{"formula": "spinel tricobalt tetrasulfide", "xc": "BEEF-vdW", "lattice constant a [Å]": 9.461, "experimental value": "a = 9.4 Å (spinel)"}
{"formula": "K2Hg(CN)4", "sg": "Fd-3m", "xc": "optB88-vdW", "lattice constant a [Å]": 12.765, "experimental value": "a = 12.8 Å (spinel)"}
{"formula": "half-Heusler LiCdP", "sg": "F-43m", "xc": "RPBE", "lattice constant a [Å]": 6.198, "experimental value": "a = 6.087 Å (MgAgAs type)"}
{"formula": "EuGe2-type strontium digermanide", "xc": "HSE06", "lattice constant a [Å]": 4.116, "lattice constant c [Å]": 5.202, "experimental value": "a = 4.104, c = 5.165 Å (diffraction)"}
{"formula": "α-strontium metasilicate", "sg": "C2/c", "xc": "r2SCAN+D3", "lattice constant a [Å]": 12.282, "lattice constant b [Å]": 7.115, "lattice constant c [Å]": 10.870, "cell angle β [degrees]": 111.55, "experimental value": "a = 12.305, b = 7.129, c = 10.861 Å (single crystal, single-crystal diffraction, on the paper's own axes)"}
{"formula": "KFeO₂ (potassium ferrite)", "sg": "Pbca", "xc": "LDA", "lattice constant a [Å]": 5.378, "lattice constant b [Å]": 10.823, "lattice constant c [Å]": 15.572, "experimental value": "a = 5.577, b = 11.227, c = 15.89 Å (diffraction, on the paper's own axes)"}
{"formula": "siderite (FeCO3)", "sg": "R-3c", "xc": "PBE0", "lattice constant a [Å]": 4.690, "lattice constant c [Å]": 15.447, "experimental value": "a = 4.693, c = 15.386 Å (siderite)"}
{"formula": "Eu₂O₂(SO₄) (europium oxysulfate)", "sg": "C2/c", "xc": "PBE+D3", "lattice constant a [Å]": 13.683, "lattice constant b [Å]": 4.225, "lattice constant c [Å]": 8.200, "cell angle β [degrees]": 107.84}